Computed values

Calculations on antifluorite Li2Te [Fm-3m] with LAK yield a formation energy from the elements of -1.10 eV/atom. As measured, Li2Te (Fm-3m) has a formation enthalpy of -85 kcal/mol (298 K). Calculations on gadolinium orthoferrite perovskite with r2SCANh yield a computed lowest direct bandgap of 3.08 eV. When it is measured, the band gap is 2.18 eV (powder, UV-vis diffuse reflectance).